First-principles data

When PbS (Fm-3m) is measured, the highest zone-centre phonon is 65.04 cm⁻¹ (300 K, zone-centre TO phonon).
Task: estimate the LDA result for lead(II) sulfide (P6_3mc) (remark: without LO-TO splitting).
Answer: ω_max(Γ) 246 cm⁻¹

Q: What does MACE-MPA-0 (machine-learned potential) give for Pd3CoHf2Si4 (C222) (remark: without LO-TO splitting)?
A: The ω_max(Γ) is 492 cm⁻¹.

Q: What does PBE give for Al8P7As (Pmm2) (remark: without LO-TO splitting)?
A: The ω_max(Γ) is 455 cm⁻¹.

Q: What does PBE give for SnGeTe2 (R3m) (remark: without LO-TO splitting)?
A: The ω_max(Γ) is 150 cm⁻¹.

Q: What does SevenNet-l3i5 (machine-learned potential) give for V3NbO8 (Cmmm) (remark: without LO-TO splitting)?
A: The ω_max(Γ) is 768 cm⁻¹.

Task: estimate the PET-OMat-S (machine-learned potential) result for MoWO6 (P4/mmm) (remark: without LO-TO splitting).
Answer: ω_max(Γ) 940 cm⁻¹

Task: estimate the PBE result for KNaZn2F6 (Fm-3m) (at 6 GPa) (remark: without LO-TO splitting).
Answer: ω_max(Γ) 582 cm⁻¹

Task: estimate the PBEsol result for Ti2HfO6 (C2) (remark: without LO-TO splitting).
Answer: ω_max(Γ) 973 cm⁻¹